How well do first-principles methods describe Li2Y5In9 (P4/nmm)?

Volume: calculated: DFT-r2SCAN 24.53 Å³/atom | expt.: 24.20 Å³/atom (293 K, diffraction)